First-principles data

compound & symmetry & case & experiment & theory & remark & result \\
\hline
intermetallic CoAg & P$\bar{6}$m2 & (11$\bar{2}$0) surface, t$_{film}$ = 8.1 Å & - & DFT-PBE & - & average DOS within approximately ±0.2 eV of the Fermi level 1.119 states/eV per atom; spin polarisation near the Fermi level -64.27 %; largest single-site spin moment (m$_{max}$) 1.837 μ_B \\
ordered In₀.₅Ga₀.₅AlO₃ & R3, #146 & - & - & RPBE & - & ΔH$_{f}$ -2.11 eV/atom \\
hafnium titanium vanadium oxide Hf$_{2}$TiVO$_{8}$ & C222 & - & - & DFT-r2SCAN & - & largest single-site spin moment (m$_{max}$) 1.002 μ_B \\
calcium tin selenide Ca$_{3}$SnSe$_{4}$ & Pmmm & neutral Ca-on-Sn antisite defect (CaSn), 32-atom cell, chemical potentials of the pure elements & - & DFT-r2SCAN & - & formation energy -3.91 eV \\
intermetallic Na$_{3}$Bi & Fm$\bar{3}$m & (110) surface, t$_{film}$ = 16.1 Å & - & DFT-r2SCAN & - & E$_{vac}$ − E$_{VBM}$ 3.37 eV \\
InGaAsSb & R3m & - & - & LAK & doubtful: it includes the strain energy of another functional's geometry & ΔH$_{f}$ -0.38 eV/atom \\
tantalum titanium silicide TaTi$_{3}$Si$_{4}$ & Pmmm & neutral Ta-site vacancy (VTa), 32 atoms/cell & - & DFT-PBEsol & - & average DOS within approximately ±0.4 eV of the Fermi level 0.611 states/eV per atom \\
CdZnSeTe & P3m1 & neutral Cd-site vacancy (VCd), 36-atom cell, chemical potentials of the pure elements & - & PET-MAD-S 1.6 (machine-learned potential) & - & formation energy 2.90 eV \\
ruthenium boride RuB$_{2}$ & Pmmn & Fe-on-Ru substitution (FeRu), 1-in-8 replacement & - & WC & - & average DOS within approximately ±0.4 eV of the Fermi level 0.279 states/eV per atom \\
L11 PtCu & R-3m & (10-10) surface, 4.7 Å film & - & DFT-r2SCAN & doubtful: it includes the strain energy of another functional's geometry & surface energy 1.98 J/m² \\
B20 NiSi & P213 & neutral Si vacancy, 32-atom cell, Ni-rich & - & DFT-PBEsol & - & formation energy -1.26 eV \\
Hf2TiGeO8 & P2 & - & - & SCAN & doubtful: it includes the strain energy of another functional's geometry & mixing energy relative to HfTiO$_{4}$ and HfGeO$_{4}$ in the P2/c structure -3.693 meV per atom \\
Cs$_{2}$Mg$_{2}$Br$_{3}$I$_{3}$ & P$\bar{6}$m2 & neutral Cs-site vacancy (VCs) (site 1 of 2), 30 atoms/cell & - & PBE+D3 & doubtful & M$_{tot}$ per cell 0.000 μ_B; largest single-site spin moment (m$_{max}$) 0.000 μ_B \\
TiAl2 & Cmmm & (100) surface, 3.9 Å film & - & DFT-PBE & - & electron work function 3.79 eV \\
VSiC$_{2}$ & P3m1 & (11$\bar{2}$0) surface, t$_{film}$ = 6.2 Å & - & DFT-PBEsol & - & electron work function 4.42 eV \\
copper nickel selenide CuNiSe$_{2}$ & P3m1 & neutral Ni-site vacancy (VNi) (next to 3 Ni and 3 Se), 36-atom cell, chemical potentials of the pure elements & - & DFT-r2SCAN & - & formation energy 0.49 eV \\
intermetallic K$_{2}$RbBi & Fm$\bar{3}$m & - & - & PET-MAD-S 1.6 (machine-learned potential) & - & ΔH$_{f}$ -0.52 eV/atom \\
PtCu2 & I4/mmm & (001) surface, 9.8 Å film & - & PET-OMat-S (machine-learned potential) & - & surface energy 1.64 J/m² \\
TiPdSi2 & Pmn21 & (100) surface, 7.8 Å film & - & DFT-PBE & - & electron work function 4.55 eV \\
In & I4/mmm & - & volume 25.49 Å³/atom (diffraction) & DFT-PBE & - & mean atomic volume 27.5 Å3/atom \\
Ge$_{2}$SnSiO$_{8}$ & Immm & - & - & DFT-PBEsol & - & conduction-band effective mass 0.25 m₀ \\
α-NaS & P$\bar{6}$2m & (10$\bar{1}$0) surface, t$_{film}$ = 17.5 Å & - & DFT-PBEsol & - & average distance from each atom to its closest neighbor 2.471 angstrom; separation of the film's two opposite outermost atomic planes 15.39 angstrom; smallest interatomic separation 2.129 angstrom \\
C49 ZrSi$_{2}$ & - & (001) surface, t$_{film}$ = 5.5 Å & ZrSi2 (Cmcm): work function 3.9 eV (approximate mid-value of reported values) & DFT-PBE & - & electron work function 4.34 eV \\
TaNbO5 & Pm & Ru substituting for Ta, under +2.4% of biaxial strain in the (001) plane (on the ordered crystal's own axes), 1 in 4 & - & DFT-PBEsol & - & energy of substitution 7.83 eV \\